| compound | space group | functional | V/N [Å³ per atom] | measured |
|---|---|---|---|---|
| BaEuZr₂O₆ | P4/mmm | DFT-r2SCAN | 14.5 | - |
| BaMg₂CrH₈ | P-3m1 | DFT-r2SCAN | 11.0 | - |
| Mg2(OH)3Cl | Pnma | DFT-r2SCAN | 10.9 | - |
| BaMg₂PdZn | P4/mmm | DFT-r2SCAN | 25.9 | - |
| W₂MoAl | P4₂/mmc | DFT-r2SCAN | 15.3 | - |
| Rb5AuO | C2/c | DFT-r2SCAN | 48.0 | - |
| BaTiF₅ | C2/c | r2SCAN+U | 18.6 | - |
| Rb₂ZnSe₂ | Ibam | r2SCAN+rVV10 | 31.5 | - |
| Cs₂KVF₆ | R-3m | r2SCAN+U | 18.5 | Cs2KVF6 (Fm-3m): volume = 18.51 Å³/atom (diffraction) |
| Cs₂Cu₃FeF₁₂ | C2/m | r2SCAN+U | 15.2 | - |
| Zr2Co3Pt | R-3m | DFT-r2SCAN | 15.1 | - |
| Au₆ZnIn | Fmmm | DFT-r2SCAN | 17.8 | - |